Crystal; Space group; System; lab value; Functional; Volume [Å3/atom]
Mg3Te2S; Cc; under 1 GPa pressure; -; vdW-DF3-opt2; 28.9
In2CuAgAu2; C2; -; -; GGA-PBEsol; 18.0
SnAuSr; P63/mmc; -; SnAuSr (Pnma): volume 25.91 Å³/atom (diffraction); OFR2; 27.2
Li2CuSn; F-43m; -; volume 15.49 Å³/atom (diffraction); r²SCAN; 15.4